Simulation summary

- K3NaMoWO8 (space group P3m1): SOGGA volume 17.1 Å³ per atom
- RbLaPbF6 (space group P3), on the lattice of CsLaPbF6: r2SCANh calculated smallest direct gap 6.422 eV
- rhombohedral CsAlC2S6 (space group R-3, No. 148): SevenNet-0 (machine-learned potential) shear modulus (Hill average) 8.14 GPa, Young's modulus (Hill average) 21.87 GPa, elastic constant C11 44.08 GPa, elastic constant C12 19.66 GPa, elastic constant C13 12.73 GPa, elastic constant C33 34.23 GPa
- monoclinic Al2H5F (space group C2, No. 5): DFT (r2SCAN) transverse speed of sound in a polycrystal 5.153 km/s, elastic Debye temperature 806.5 K
- orthorhombic ordered Cd0.5Zn0.5Se0.25Te0.75 (space group Pmm2, No. 25): DFT (r2SCAN) lowest optical phonon at the zone centre (negative if imaginary) 39.41 cm⁻¹, mean lattice thermal conductivity at 300 K 5.247 W/(m K), mean lattice thermal conductivity at 300 K with a single isotope of each element 5.345 W/(m K)
- monoclinic ZrVS4 (space group P2/m, No. 10): vdW-DF-C09 density of states within about 0.2 eV of the Fermi level 0.528 states/eV per atom, spin polarisation near the Fermi level 72.51 %, largest spin moment on one atom 1.001 μB
- fluorite CaF2: DFT (LDA) lowest optical phonon at the zone centre (negative if imaginary) 282.1 cm⁻¹
- Rb2HgGeSe4 (space group I-42m): r2SCAN+D3(BJ)-ATM mean electronic relative permittivity 5.362, long-wavelength refractive index (mean over directions) 2.316
- monoclinic Ag10InSn (space group C2/m, No. 12): DFT-PBEsol volume 17.5 Å³ per atom
- CdF2 (space group P42/mnm): DFT (r2SCAN) volume 15.3 Å³ per atom; vs measured: CdF2 (Fm-3m): volume = 13.03 Å³/atom (diffraction)
- rock salt SrTe: PBEsol on HSE06 bands with spin–orbit coupling electron mobility at 300 K (mean over directions) 64.26 cm²/(V s), hole mobility at 300 K (mean over directions) 45.33 cm²/(V s)
- rhombohedral SrGe2 (space group R-3m, No. 166): MACE-MPA-0 (machine-learned potential) formation energy -0.45 eV per atom